Computed values

[DFT-PBEsol] sodium strontium orthoborate (space group C2/m) (remark: doubtful): calculated energy band gap = 3.84 eV
[DFT-HSE06] La6ZnBi2 (space group P-62m), (10-10) surface, 22.4 Å film: calculated energy band gap = 0.00 eV
[DFT (LDA)] BaSr (space group P-3m1), (10-10) surface, 11.0 Å film: calculated energy band gap = 0.00 eV
[N12-SX] KBaHgSb (space group F-43m): calculated energy band gap = 1.26 eV
[WC] CaAuMg2Ga (space group Fmm2): calculated energy band gap = 0.00 eV
[HISS] ScAuIn (space group P-6m2): calculated energy band gap = 0.00 eV
[DFT-HSE06] Sc2TaNbGe2, (001) film, about 15 Å thick, with Ti for the outermost Sc: calculated energy band gap = 0.00 eV
[DFT-PBEsol] V3Ru3Ga2 (space group R3m), (11-20) surface plane, 6.3 Å slab: calculated energy band gap = 0.00 eV
[DFT-HSE06] BaNi2SnSb (space group P4/nmm), (100) surface, 4.5 Å film: calculated energy band gap = 0.00 eV
[DFT-HSE06] Cu3Si2 (space group R-3m), (10-11) surface plane, 6.9 Å slab: calculated energy band gap = 0.00 eV
[DFT-r2SCAN] CdTiTeO6 (space group P312): calculated energy band gap = 2.63 eV
[HSE06+D3(BJ)] Nb2CSSe (space group P3m1), 2D form, number of layers: 1: calculated energy band gap = 0.00 eV
[HSE12s] MoNiCu2 (space group P4mm), (110) surface plane, 9.1 Å slab: calculated energy band gap = 0.00 eV
[DFT-HSE06] Cr4Ni (space group Fmmm): calculated energy band gap = 0.00 eV
[DFT-HSE06] Ir7Rh2 (space group P-31m), (10-10) surface plane, 8.1 Å slab: calculated energy band gap = 0.00 eV
[SCAN+rVV10] Zr3Ir2Cu (space group Cmmm): calculated energy band gap = 0.00 eV
[vdW-DF-cx] BaRu2O6 (space group Pbam), (100) surface, 9.0 Å film: calculated energy band gap = 0.00 eV
[HSE12] Sc2Ni3Si (space group P6_3/mmc), (10-10) surface plane, 12.8 Å slab: calculated energy band gap = 0.00 eV
[HISS+SOC] La2NiAl4Ge2 (space group I4/mmm), (100) surface plane, 6.3 Å slab: calculated energy band gap = 0.00 eV
[DFT-r2SCAN] Pd8Sn3Pb (space group Pm): calculated energy band gap = 0.00 eV
[DFT-HSE06] K2HOCl (space group P21/m), (010) surface, 8.3 Å film: calculated energy band gap = 4.89 eV
[DFT (LDA)] TaFeB4 (space group P6/mmm): calculated energy band gap = 0.00 eV
[r2SCAN+D3(BJ)] ordered GaTe0.5Se0.5 (space group Pnma): calculated energy band gap = 0.98 eV; vs lab value: GaTe0.5Se0.5 (alloy, monoclinic, C2/m): band gap 1.8 eV (nanostructure, photoluminescence)
[HISS] Y4CoAg (space group C2/c), (100) surface plane, 12.2 Å slab: calculated energy band gap = 0.00 eV
[PBEsol+DMFT] CoPd2 (space group Immm), (001) surface plane, 16.2 Å slab: calculated energy band gap = 0.00 eV
[HSE12s+SOC] Ga2AsBi (space group I-42d), (110) surface plane, 10.6 Å slab: calculated energy band gap = 0.75 eV
[evGW@r2SCAN] α-calcium pentafluoroaluminate: calculated energy band gap = 12.90 eV
[DFT (LDA)] MnSbTe (space group P3m1), 2D form, N = 2 layers: calculated energy band gap = 0.00 eV
[DFT-PBEsol] Co2PtNiCu4 (space group P3m1): calculated energy band gap = 0.00 eV
[N12-SX] SrTe2 (space group I4/mcm): calculated energy band gap = 0.89 eV
[PBEsol+D3] K5H3F2 (space group C2/m), (010) surface, 5.8 Å film (remark: doubtful): calculated energy band gap = 3.00 eV
[rMS-RPBEl] MgYPdAu (space group F-43m), (110) surface plane, 4.8 Å slab: calculated energy band gap = 0.00 eV